First-principles data

We ran r2SCAN meta-GGA on the Co<sub>Cd</sub> defect in Pd<sub>5</sub>CdSe [P4/mmm, no. 123] (1 in 4) and found that its DOS within ~0.4 eV of E<sub>F</sub> is 0.468 states/eV per atom, its spin polarisation in the vicinity of the Fermi level is -21.25 %, its total spin magnetic moment of the cell is 3.145 Bohr magnetons and its maximum spin magnetic moment on a single atom is 2.458 Bohr magnetons.

In the lab, bulk CdS (sphalerite, F-43m) shows a band gap of 2.4 eV. When the (110) face of hawleyite (cadmium sulphide) (8.4 Å film) is calculated with HSE06@PBE, the computed E<sub>g</sub> (direct) is 2.490 eV.

When the (11-20) surface of TaNbC2 [P-6m2] (5.5 Å film) is calculated with DFT (PBE) (remark: doubtful), the DOS within ~0.2 eV of E<sub>F</sub> is 0.260 states/eV per atom.

In the lab, K3SbSe4 (R3c) shows a volume of 31.74 Å³/atom (diffraction). We ran r2SCAN meta-GGA on potassium tetraselenoantimonate [R3c, no. 161] and found that its V/N is 32.7 Å3/atom.

When the V<sub>Si</sub>[0] defect in TiGeSi<sub>2</sub>O<sub>8</sub> [Immm, no. 71] (36-atom cell) is calculated with DFT (PBEsol) (remark: doubtful: the moment doesn't fit the electron count, so bands are partly filled on this k-mesh), the total spin magnetic moment of the cell is 3.763 Bohr magnetons and the maximum spin magnetic moment on a single atom is 0.532 Bohr magnetons.

We ran DFT-LDA on the Pt<sub>Ni</sub> defect in MoPt2-type VNi<sub>2</sub> (10% Pt) and found that its DOS within ~0.4 eV of E<sub>F</sub> is 0.806 states/eV per atom.

When the (110) surface of Heusler ZrCo2Sn [Fm-3m] (6.6 Å film) is calculated with PET-OMat-S (machine-learned potential), the γ<sub>surf</sub> is 1.53 J/m².

When a (11-20) film of LiPd (about 10 Å thick, with Cd for the outermost Li) is calculated with DFT-LDA, the DOS within ~0.2 eV of E<sub>F</sub> is 0.368 states/eV per atom.